Crystal, Symmetry, Case, observed, Theory, Remark, Magnetic moment per atom [μB per atom]
MnBeS2, I-42d, -, -, DFT-LDA, -, 0.0
Cu2FeAlO4, P-3m1, +3% biaxial strain in the (10-10) plane, -, MS-B86bl, -, 0.1
NdKO2, R-3m, "+1.5% (10-10) biaxial strain, out-of-plane dimension fixed", -, MS-PBEl, -, 0.8
TaTiRuO6, P4_2nm, -, -, SOGGA, -, 0.1
MoWV2S8, Imm2, -, -, rev-vdW-DF2, -, 0.1
AuUCsTe3, Cmcm, "(010) biaxial strain, ε = +2.4%", -, PBEsol+SOC, -, 0.3
AgMnAuAsTe4, I-4, -, -, BEEF-vdW, -, 0.5
ScNiNO, Pmmm, -, -, HSE06 hybrid DFT, -, 0.0
Co2PdPtMn8, C2/m, on the lattice of Co2PdPtNi8, -, HSE06 hybrid DFT, -, 2.9
Sn3V2S6Se4, P3m1, uniaxial strain ∥ [11-20]: +3%, -, rev-vdW-DF2, -, 0.1
RhIrMnV, Pmmm, "+4.5% (001) biaxial strain, out-of-plane dimension fixed", -, DFT-LDA, doubtful, 0.4
PtRh5Fe2, I4/mmm, "(001) biaxial strain, ε = +3%", -, GGA-PBEsol, -, 1.0
Ni3CoGe2, P4mm, keeping the PtNi3Ge2 lattice, -, GGA-PBEsol, -, 0.0
AgCo2Mg6, P-3m1, -, -, r2SCAN meta-GGA, -, 0.3
PuZn2, P6/mmm, -, -, HISS, -, 1.9
Al3Ir2Mn, P4/mmm, "-3.6% (110) biaxial strain, out-of-plane dimension fixed", -, GGA-PBEsol, -, 0.2
Ni2PdPt2Co3, Pmmm, -, -, MS-B86bl, -, 1.1
FeLa2O4, Fmmm, -, -, r2SCAN meta-GGA, -, 0.5
Cu5CoPt4, C2/m, -, -, DFT-LDA, -, 0.3
PtErO2, R-3m, keeping the ErNiO2 lattice, -, HSE06 hybrid DFT, -, 0.7
Pd9MnTa2, I4/mmm, "uniaxially strained by +2.4% along [100], zero transverse strain", -, GGA-PBEsol, not the ground state, 0.4
Ru2FeAl, Fm-3m, -, -, DFT-LDA, not the ground state, 0.7
Ni5PdCo3Fe3, Pmm2, at 8 GPa, -, GGA-PBEsol, -, 1.4
SnV2WS8, P2/m, -, -, DFT-LDA, -, 0.1
FeWV, P4/nmm, -, -, WC, -, 0.5
rock-salt cobalt(II) oxide, -, -, -, PBEsol+SOC, not the ground state, 1.3
L10 NiCo, P4/mmm, initial structure: P4/mmm, "NiCo (Fm-3m): saturation moment per atom 1.2 μB (extrapolated to 0 K and infinite field, magnetic induction)", LAK, -, 1.3
PdCr2Se6, P-31m, at 2 GPa, -, r2SCAN meta-GGA, -, 0.5
AlFe2B2, Cmmm, ++− spin pattern, "AlFe2B2 (orthorhombic AlFe2B2 type, Cmmm): saturation moment per atom 0.5 μB (powder, SQUID magnetometry)", DFT-LDA, -, 0.2
MnAl4CuSe8, R3m, -, -, r2SCAN+rVV10, -, 0.3
Co6WTa, Pmm2, "+2% (001) biaxial strain, out-of-plane dimension fixed", -, HSE06 hybrid DFT, "doubtful: the cells may be in different spin or electronic states, so their differences needn't come from the stated change", 1.1
RhPt2Fe, I-4m2, -, -, v2-sregTM, -, 0.9